DFT results

Q: What does DFT (LDA) give for trigonal Cs<sub>2</sub>CoS<sub>2</sub>F [P-3m1]?
A: The theoretical band gap is 0.79 eV.

Q: What does hybrid DFT (HSE06) give for tetragonal Pb<sub>4</sub>CdS<sub>3</sub>Se<sub>2</sub> [I4mm] (biaxial ε<sub>∥</sub> = +1.5%, (110) plane)?
A: The theoretical band gap is 0.85 eV.

Q: What does hybrid DFT (HSE06) give for hexagonal SrAgSb [P6<sub>3</sub>mc] (cell parameters taken from CaAgSb)?
A: The theoretical band gap is 0.49 eV.

Experiment gives BaAl2O4 (P63) an optical gap of 6.5 eV (roughly, at 10 K, by ultraviolet excitation spectroscopy, on a powder).
Task: estimate the hybrid DFT (HSE06) result for BaAl2O4 [P6322].
Answer: theoretical band gap 5.62 eV

Q: What does PBE0 give for hexagonal MgSnS<sub>2</sub> [P6<sub>3</sub>mc]?
A: The theoretical band gap is 2.31 eV.

Experiment gives Ga2Te5 (I4/m) a smallest direct gap of 1.36 eV (film, optical absorption corrected for scattering).
Q: What does hybrid DFT (HSE06) give for tetragonal Ga<sub>2</sub>Te<sub>5</sub> (digallium pentatelluride) [I4/m]?
A: The theoretical band gap is 1.63 eV.

Q: What does GW (G₀W₀@r2SCAN) give for rhombohedral Ba<sub>3</sub>NiO<sub>4</sub> [R-3c]?
A: The theoretical band gap is 2.76 eV.

Task: estimate the optB88-vdW result for orthorhombic Ge<sub>2</sub>SiN<sub>4</sub> [Imma] (biaxial ε<sub>∥</sub> = -0.75%, (001) plane).
Answer: theoretical band gap 2.45 eV

Q: What does hybrid DFT (HSE06) give for orthorhombic Cu<sub>3</sub>TaS<sub>2</sub>Te<sub>2</sub> [Cmm2] (under uniaxial strain of +3% in the [010] direction)?
A: The theoretical band gap is 1.90 eV.

Experiment gives Cu2CdSiS4 (wurtz-stannite, Pmn21) at ambient pressure a band gap of 2.45 eV (300 K, indirect).
Q: What does DFT (r2SCAN) give for wurtz-stannite Cu<sub>2</sub>CdSiS<sub>4</sub> (under an applied pressure of 5 GPa)?
A: The theoretical band gap is 1.68 eV.

In the lab, LiZnP (F-43m) shows a band gap of 2.04 eV (optical measurement at room temperature).
Task: estimate the DD-r2SCANH result for cubic LiZnP (lithium zinc phosphide) [F-43m].
Answer: theoretical band gap 2.04 eV

Q: What does DFT (LDA) give for rhombohedral Pd<sub>3</sub>CuNi<sub>2</sub>In<sub>6</sub> [R-3]?
A: The theoretical band gap is 0.00 eV.

Task: estimate the hybrid DFT (HSE06) result for tetragonal NaHSeO<sub>4</sub> (sodium hydrogen selenate) [I-4].
Answer: theoretical band gap 5.18 eV

Task: estimate the GW (G₀W₀@r2SCAN) result for monoclinic Ba<sub>2</sub>PbGeO<sub>6</sub> [P2<sub>1</sub>].
Answer: theoretical band gap 3.48 eV

In the lab, In0.75Al0.25P (alloy, P63mc) shows a band gap of 2.05 eV (nanostructure, 300 K, cathodoluminescence).
Task: estimate the DFT (r2SCAN) result for rhombohedral ordered In<sub>0.75</sub>Al<sub>0.25</sub>P [R3m] (cell parameters taken from In<sub>3</sub>AlAs<sub>4</sub>).
Answer: theoretical band gap 0.87 eV

Q: What does DFT (PBEsol) give for tetragonal Pb<sub>6</sub>CdSe<sub>7</sub> [I4/mmm] (biaxial ε<sub>∥</sub> = +0.5%, (110) plane)?
A: The theoretical band gap is 0.32 eV.

Task: estimate the DFT (r2SCAN) result for monoclinic SnGeSi [C2/m] (biaxially strained by -2.4% in the (100) plane, cell otherwise fixed) (remark: doubtful: the gap is so narrow that the bands may be crossed or inverted).
Answer: theoretical band gap 0.10 eV

Task: estimate the AM05 result for tetragonal Hf<sub>2</sub>RhCu<sub>3</sub> [P4mm] (under an applied pressure of 4 GPa).
Answer: theoretical band gap 0.00 eV

Q: What does r2SCAN50 give for RbTaSCl4 [C2] (+2% biaxial strain in the (010) plane, other dimensions held)?
A: The theoretical band gap is 6.26 eV.

Q: What does HISS give for rhombohedral Sc<sub>2</sub>SnTe [R3m]?
A: The theoretical band gap is 0.00 eV.

Measurements on ZnO0.5S0.5 (alloy) find a band gap of 2.6 eV (film).
Q: What does HISS give for tetragonal Zn<sub>2</sub>OS [I-42d]?
A: The theoretical band gap is 3.23 eV.

Task: estimate the hybrid DFT (HSE06) result for triclinic ordered Si<sub>0.75</sub>Ge<sub>0.25</sub>O<sub>2</sub> [P1].
Answer: theoretical band gap 6.88 eV

Task: estimate the hybrid DFT (HSE06) result for tetragonal Cu<sub>2</sub>NiCo [P4/mmm].
Answer: theoretical band gap 0.00 eV

Q: What does PBEsol+D3(BJ) give for tetragonal RbClF [I4/mmm] (cell parameters taken from KClF)?
A: The theoretical band gap is 2.79 eV.